DFT results

cubic IrAsSe (space group No. 198) by PBE => formation energy from the elements -0.50 eV atom⁻¹
monoclinic Mn3O5 (space group No. 13) by r²SCAN+U => ρ 5.00 g/cc
4H-SrMnO3 (space group P63/mmc) by HSE06 => maximum local magnetic moment 2.53 Bohr magnetons, μ_0M_s 0.00 T, lowest energy among non-FM spin configurations, referenced to FM -78 meV per magnetic atom; vs experiment: SrMnO3 (cubic perovskite, Pm-3m): ordered moment 2.6 μB (for Mn)
cubic cesium cadmium tribromide by r²SCAN+rVV10 => volume per atom 33.2 Å3/atom; vs experiment: volume 30.28 Å³/atom (diffraction)
tetragonal BiSb2O4Cl (space group No. 123) by r²SCAN+rVV10 => ρ 7.11 g/cc, energy above the convex hull of competing phases 99 meV atom⁻¹, cohesive energy E_c 3.98 eV atom⁻¹
ordered ReO3-type ZrFeF6 by r2SCAN => magnetic moment per atom 0.00 Bohr magnetons per atom
tetragonal Co2ZrB2 (space group No. 139) by r2SCAN => ρ 7.50 g/cc, cohesive energy E_c 6.12 eV atom⁻¹, density of states at the Fermi level 0.338 per eV per atom
KBr2F (space group P4/mmm) by r²SCAN+rVV10 => formation energy from the elements -1.46 eV atom⁻¹
rhombohedral Np2LuCeO6 (space group No. 146) by r2SCAN => magnetic moment per atom 0.00 Bohr magnetons per atom
monoclinic tripotassium hexafluoronickelate (K3NiF6) (space group No. 14) by r²SCAN+U => magnetic moment per atom 0.00 Bohr magnetons per atom
high-pressure Ama2 lithium tetrahydridoborate by HSE06 => calculated VBM–CBM gap 6.75 eV
orthorhombic Ti5O16S2 (space group No. 23) by HSE06 => magnetic moment per atom 0.00 Bohr magnetons per atom
triclinic S2O3Cl3 (space group No. 2) by r²SCAN+D4 => ρ 2.20 g/cc, energy above the convex hull of competing phases 134 meV atom⁻¹
rhombohedral Ru2LiNaO6 (space group No. 148) by r2SCAN => volume per atom 10.2 Å3/atom
monoclinic RePtF6 (space group No. 12) by r2SCAN => volume per atom 14.4 Å3/atom
rhombohedral B6S (space group No. 166) by r2SCAN => K_0 195 GPa, modulus of elasticity in shear 153 GPa, Young's modulus of elasticity 364 GPa
triclinic AuNiCs2O4 (space group No. 2) by r²SCAN+U (remark: the magnetic order is undecided) => magnetic moment per atom 0.12 Bohr magnetons per atom
KHg2 (space group Fd-3m) by r2SCAN => formation energy from the elements -0.24 eV atom⁻¹; vs experiment: KHg2 (Imma): formation enthalpy -20 kcal/mol, or -0.289 eV/atom (298 K)
orthorhombic Co2BiGdO6 (space group No. 26) by r2SCAN => maximum local magnetic moment 6.86 Bohr magnetons, μ_0M_s 0.76 T, lowest energy among non-FM spin configurations, referenced to FM -1 meV per magnetic atom
triclinic AlScTlF7 (space group No. 2) by r²SCAN+rVV10 => ρ 4.87 g/cc, energy above the convex hull of competing phases 17 meV atom⁻¹, cohesive energy E_c 5.33 eV atom⁻¹
Ba5Mo2Tc2O15 (space group P63/mmc) by r²SCAN+U => magnetic moment per atom 0.00 Bohr magnetons per atom
monoclinic lithium monouranate (Li2UO4) (space group No. 12) by HSE06 => calculated smallest direct band-gap energy E_g,dir 3.87 eV
Cr3NbO8 (space group P21/c) by r²SCAN+U => volume per atom 10.2 Å3/atom
orthorhombic VMgO3 (space group No. 63) by r²SCAN+U => calculated VBM–CBM gap 2.53 eV
Tl2ZnSiTe4 (space group I-42m) by HSE06 => calculated smallest direct band-gap energy E_g,dir 0.88 eV
orthorhombic MnGe2F6 (space group No. 72) by r²SCAN+U => maximum local magnetic moment 4.25 Bohr magnetons, μ_0M_s 0.00 T, lowest energy among non-FM spin configurations, referenced to FM -1 meV per magnetic atom
hexagonal ZnLi2Ge3 (space group No. 186) by PBE => formation energy from the elements -0.21 eV atom⁻¹
orthorhombic iron sesquioxide (Fe2O3) (space group No. 64) by r²SCAN+U => volume per atom 11.0 Å3/atom; vs experiment: Fe2O3 (R-3c): volume 10.04 Å³/atom (diffraction)
orthorhombic CrTlCl3 (space group No. 62) by r²SCAN+rVV10 => ρ 5.00 g/cc, energy above the convex hull of competing phases 18 meV atom⁻¹, cohesive energy E_c 3.36 eV atom⁻¹
cubic SnYbLi (space group No. 216) by PBE => volume per atom 25.0 Å3/atom
monoclinic Cu2K2GeS4 (space group No. 13) by r²SCAN+rVV10 => volume per atom 21.0 Å3/atom
trigonal Pt3Ti2LiAs3 (space group No. 156) by r2SCAN => ρ 9.58 g/cc, energy above the convex hull of competing phases 70 meV atom⁻¹, cohesive energy E_c 4.89 eV atom⁻¹, density of states at the Fermi level 0.28 per eV per atom